Simulation summary

When MnGeO4 (#13) is calculated with HSE06, the calculated minimum direct energy gap is 3.05 eV and the calculated band gap with SOC is 2.96 eV.
When NaCa2Zn4N4F (#11) is calculated with r2SCAN, the calculated minimum direct energy gap is 1.08 eV.
We ran HSE06 on ScOF (#31) and found that its calculated minimum direct energy gap is 6.43 eV.
We ran r2SCAN+U on TiWO5 (I-4) and found that its calculated minimum direct energy gap is 2.52 eV.
When Cs3SrSiS4I (P21/c) is calculated with r2SCAN, the calculated minimum direct energy gap is 3.66 eV.
We ran PBE0 on YAlF6 (Fm-3m) and found that its calculated minimum direct energy gap is 10.34 eV, its density ρ is 3.04 g/cm³ and its energy relative to the most stable decomposition products is -5 meV atom⁻¹.
When TlYSiO4 (#62) is calculated with HSE06, the calculated minimum direct energy gap is 3.97 eV and the calculated band gap with SOC is 3.68 eV.
We ran HSE06 on BPH4 (#144) and found that its calculated minimum direct energy gap is 6.64 eV.
When CdAlSiAs3 (Cm) is calculated with HSE06, the calculated minimum direct energy gap is 0.74 eV and the calculated band gap with SOC is 0.67 eV.
When BaSrZr2S6 (#26) is calculated with r2SCANh, the calculated minimum direct energy gap is 2.02 eV, the calculated band gap with SOC is 1.97 eV, the density ρ is 4.08 g/cm³ and the energy relative to the most stable decomposition products is 11 meV atom⁻¹.
We ran HSE06 on K3Sb7O9S3 (#173) and found that its calculated minimum direct energy gap is 2.67 eV. In the lab, it shows an optical gap of 2.25 eV (cetineite, single crystal, 298 K, photoconductivity onset).
We ran HSE06 on InN and found that its calculated minimum direct energy gap is 0.71 eV and its density ρ is 6.93 g/cm³. Experiment gives it a band gap of 0.7 eV (photoluminescence) and a density of 6.78 g/cm³ (wurtzite).
When thortveitite (Sc2Si2O7) (#12) is calculated with HSE06, the calculated minimum direct energy gap is 6.62 eV.
We ran r2SCAN on BaAu2O4 (#88) and found that its calculated minimum direct energy gap is 1.87 eV.
We ran HSE06 on Be5Si2N6 (#51) and found that its calculated minimum direct energy gap is 4.34 eV, its density ρ is 3.12 g/cm³ and its energy relative to the most stable decomposition products is 32 meV atom⁻¹.
When AlAsS (#198) is calculated with HSE06, the calculated minimum direct energy gap is 2.46 eV and the calculated band gap with SOC is 1.96 eV.
When Ga5Al5BiSb7As2 (#1) is calculated with r2SCAN, the calculated minimum direct energy gap is 1.01 eV and the calculated band gap with SOC is 0.78 eV.
We ran HSE06 on Ruddlesden-Popper Ba2SnO4 (#139) and found that its calculated minimum direct energy gap is 4.80 eV.
When MoO3 (P31m) is calculated with HSE06, the calculated minimum direct energy gap is 3.96 eV. Experimentally, MoO3 (orthorhombic alpha-MoO3, Pnma) has a smallest direct gap of 3.2 eV (nanostructure, diffuse reflectance spectroscopy).
We ran HSE06 on alpha-GeTe (#160) and found that its calculated minimum direct energy gap is 0.96 eV.
We ran r2SCAN on LiBe2BO4 (I-42m) and found that its calculated minimum direct energy gap is 7.73 eV.
When Mg3Ga3N5 (#14) is calculated with HSE06, the calculated minimum direct energy gap is 2.41 eV, the calculated band gap with SOC is 2.41 eV, the density ρ is 4.50 g/cm³ and the energy relative to the most stable decomposition products is 29 meV atom⁻¹.
We ran r2SCAN on SrNiH3 (#63) and found that its calculated minimum direct energy gap is 0.46 eV.
We ran HSE06 on CaLa2C6 (#14) and found that its calculated minimum direct energy gap is 2.27 eV.
When TaFeAs (#216) is calculated with HSE06, the calculated minimum direct energy gap is 2.56 eV.
When Li3Zr4Ni4In3Pb (#160) is calculated with HSE06, the calculated minimum direct energy gap is 1.05 eV, the density ρ is 7.89 g/cm³ and the energy relative to the most stable decomposition products is 16 meV atom⁻¹.
We ran HSE06 on Se8S (#5) and found that its calculated minimum direct energy gap is 2.25 eV.
We ran HSE06 on ordered Mg0.5Cd0.5Sb2 (#22) and found that its calculated minimum direct energy gap is 1.29 eV.
We ran HSE06 on CsSbO(OH)4 (#2) and found that its calculated minimum direct energy gap is 5.45 eV.
When PdSnS (Pca21) is calculated with HSE06, the calculated minimum direct energy gap is 0.51 eV.
When In2GaAlSiTe4 (P1) is calculated with HSE06, the calculated minimum direct energy gap is 1.92 eV.
When As2Se5 (#43) is calculated with HSE06, the calculated minimum direct energy gap is 2.46 eV.